compound & space group & system & experiment & theory & remark & volume [Å³ per atom] \\
\hline
MgBr2 & P42/mnm & - & - & GGA-PBEsol & - & 26 \\
trizinc diantimonide & Pn$\bar{3}$m & - & - & r²SCAN & - & 25 \\
Ni2Ge & P63/mmc & at 6 GPa & - & GGA-PBEsol & - & 11 \\
Pb$_3$S$_2$Se & Immm & uniaxial strain ε = -1.5% along [100] & - & PET-MAD-S 1.6 (machine-learned potential) & - & 28 \\
Si$_2$GeC & P$\bar{4}$m2 & - & - & PET-OMat-S (machine-learned potential) & - & 15 \\
Na$_2$Au & I4/mcm & - & volume = 25.31 Å³/atom (diffraction) & MACE-MPA-0 (machine-learned potential) & - & 26 \\
MnFePt$_6$ & P4/mmm & - & - & GGA-PBEsol & - & 14 \\
IrWO$_5$ & I4mm & - & - & GGA-PBEsol & - & 17 \\
InGa$_2$P$_3$ & P6$_3$mc & - & - & DFT-LDA & - & 21 \\
Fe4NiMgO8 & R3m & -1.6% biaxial strain in the (0001) plane & - & GGA-PBEsol & not the ground state; doubtful: the cells may be in different spin or electronic states, so their differences needn't come from the stated change & 9 \\
Na$_2$In$_2$GeS$_6$ & Cc & uniaxial strain ε = +1.5% along [100] & unstrained Na2In2GeS6 (Cc): volume = 25.07 Å³/atom (293 K, diffraction) & PET-OMAD-S (machine-learned potential) & - & 25 \\
Rb$_2$Sb$_2$Ni$_2$O$_7$ & P$\bar{3}$m1 & - & - & PBE+U & - & 20 \\
La$_3$Si$_2$N$_3$O$_4$ & Immm & - & - & GGA-PBE & - & 12 \\
indium suboxide & Pn$\bar{3}$m & - & - & r²SCAN & - & 21 \\
TaNbCo$_6$ & P4/mmm & - & - & DFT-LDA & - & 11 \\
Ba2BiNbO6 & P4/mmm & - & - & MACE-MPA-0 (machine-learned potential) & - & 16 \\
LuCuH2F2 & R3m & - & - & PBE+D3(BJ) & - & 13 \\
PrMn$_4$Cu$_3$O$_{12}$ & Im$\bar{3}$ & - & - & PBE+U & - & 10 \\
Si$_2$GeSn & P$\bar{4}$m2 & (001) plane strained biaxially by +1.2% & - & GGA-PBE & - & 25 \\
beta-germanium telluride & - & - & volume = 27.27 Å³/atom (diffraction) & GGA-PBEsol & - & 26 \\
K$_2$TaNbO$_6$ & Fm$\bar{3}$m & - & - & GGA-PBE & - & 13 \\
rock-salt yttrium arsenide & Fm$\bar{3}$m & - & volume = 24.21 Å³/atom (diffraction) & AM05 & - & 24 \\
SiGe & I2$_1$2$_1$2$_1$ & - & - & GGA-PBEsol & - & 21 \\
Hf$_2$TaSiO$_8$ & P$\bar{4}$m2 & at 1.5 GPa & - & GGA-PBE & - & 11 \\
H$_2$MnFeO$_4$ & Pmc2$_1$ & - & - & GGA-PBEsol & - & 8 \\
Pd3Au2CoSn2 & Pmm2 & - & - & SevenNet-0 (machine-learned potential) & not the ground state & 17 \\
LaZn$_2$ & P6/mmm & - & LaZn2 (Imma): volume = 23.00 Å³/atom (diffraction) & PBE+D3 & - & 22 \\
bcc iron & - & - & volume = 11.64 Å³/atom (10 K, diffraction) & r²SCAN & - & 12 \\
calcium trisulfide & Pmm2 & at 2 GPa & - & GGA-PBE & doubtful: the k-mesh, or the interpolation on it, may be too coarse & 21 \\
Cs$_2$AuGaCl$_6$ & Fm$\bar{3}$m & - & - & GGA-PBEsol & - & 26 \\
Na$_2$MgZnAs$_2$ & P$\bar{4}$m2 & (001) plane strained biaxially by +1% & - & PET-MAD-S 1.6 (machine-learned potential) & - & 22 \\
AlPN$_2$ & R3m & - & - & TPSS & - & 10 \\